Simulation summary

Crystal; Symmetry; Case; Functional; Remark; Computed bandgap energy [eV]; experimental value
α-tin; No. 227; -; PBE+SOC; -; 0.0; band gap = 0.0 eV (α, 0 K)
AlMo3; No. 71; -; WC; -; 0.0; AlMo3 (Pm-3n): band gap = 0 eV (a metal, no gap)
ordered In0.5Al0.5P; No. 156; under biaxial strain of -4.5% in the (0001) plane, other dimensions fixed; B3LYP; -; 2.4; In0.5Al0.5P (zincblende random alloy, F-43m): smallest direct gap = 2.6 eV (film, low-temperature optical absorption)
mercury telluride (HgTe); No. 216; pressure: 2 GPa; PBEsol0; -; 0.5; HgTe (F-43m) at ambient pressure: band gap = 0 eV (a semimetal, at an unstated temperature)
MgTiSe3; R-3; -; r2SCAN0; -; 1.9; -
Cs2GeH6; No. 225; -; r2SCAN meta-GGA; -; 2.0; -
BAlP2; No. 156; -; PBE0@PBE; -; 1.7; -
calcium magnesium nitride (CaMg2N2); No. 164; -2.4% biaxial strain parallel to (0001); GW (G0W0 from PBE); -; 3.3; unstrained CaMg2N2 (trigonal P-3m1): band gap = 3.2 eV (powder, 300 K, diffuse reflectance)
NiRuTiSi2; No. 119; -; DFT-LDA; -; 0.0; -
Cd2SrSb2; No. 164; -; DFT (PBEsol); -; 0.0; -
rutile germania; -; +3% biaxial strain parallel to (001); HSE03; -; 3.0; unstrained GeO2 (rutile, P42/mnm): band gap = 4.6 eV
ordered Zn0.25Hg0.75Te; No. 215; -; DFT-LDA; -; 0.0; -
Ga3P2N; I-4m2; -; HSE06@PBE; -; 1.1; -
rock salt hafnium nitride; -; -0.8% [110] uniaxial strain; r2SCAN meta-GGA; -; 0.0; unstrained HfN (Fm-3m): band gap = 0 eV (a metal, no gap)
ScGa2YN4; Cmmm; -; r2SCAN+rVV10; -; 0.0; -
Sn2GeSi; P-4m2; +3% uniaxial strain along [001], other dimensions held; B3LYP; -; 0.7; -
ScBaGeH; No. 156; in the unit cell of BaAlGeH; PBEsol+SOC; -; 0.9; -
antifluorite rubidium selenide; No. 225; pressure: 1 GPa; HSE06 hybrid DFT; -; 2.9; -
zinc-blende GaP; F-43m; +1.6% biaxial strain in the (001) plane; HSE06@PBE; -; 2.0; unstrained GaP (cubic, F-43m): band gap = 2.26 eV (300 K)
NiAs-type scandium monotelluride; -; +2.4% [0001] uniaxial strain, lateral dimensions fixed; DFT (PBEsol); -; 0.0; -
Al2BP3; I-4m2; -; HSE06@PBE; -; 1.6; -
AlGaO3; No. 160; under biaxial strain of +1% in the (0001) plane, other dimensions fixed; r2SCAN+D3(BJ); -; 2.6; AlGaO3 (alloy, R-3c): band gap = 6.45 eV (film, XPS energy-loss onset)
sodium iodide (NaI); No. 225; -; GW (G0W0 from PBE); -; 5.8; band gap = 5.9 eV (at an uncertain temperature)
dolomite MgCaC2O6; -; pressure: 8 GPa; DFT (PBE); -; 5.2; -
InBN2; P-4m2; -1% biaxial strain in the (110) plane; HSE06@PBE; -; 2.0; -
antifluorite sodium selenide; -; +2% biaxial strain parallel to (110); DFT (PBEsol); -; 1.9; -
ZB gallium arsenide; -; -4.5% biaxial strain parallel to (001); HSE06@PBE; -; 1.4; unstrained GaAs (F-43m): band gap = 1.43 eV (bulk)
cubic mercuric fluoride; -; -2.4% [111] uniaxial strain, lateral dimensions fixed; r2SCAN meta-GGA; doubtful; 1.4; -
ordered ZnS0.5Te0.5; No. 115; +2.4% biaxial strain parallel to (001); DFT (PBEsol); -; 0.9; unstrained ZnS0.5Te0.5 (alloy): band gap = 2.36 eV
silver (Ag); No. 225; pressure: 20 GPa; DFT-LDA; -; 0.0; Ag (Fm-3m) at ambient pressure: band gap = 0 eV (a metal, no gap)
ordered Mg0.75Zn0.25O; No. 139; +2.4% biaxial strain parallel to (001); DFT (PBEsol); -; 2.5; -
HfSiC2; No. 156; +3% [1-100] uniaxial strain; HSE06@PBE; doubtful: the step to a band edge, which was taken from another method's bands, may not hold here; 2.2; -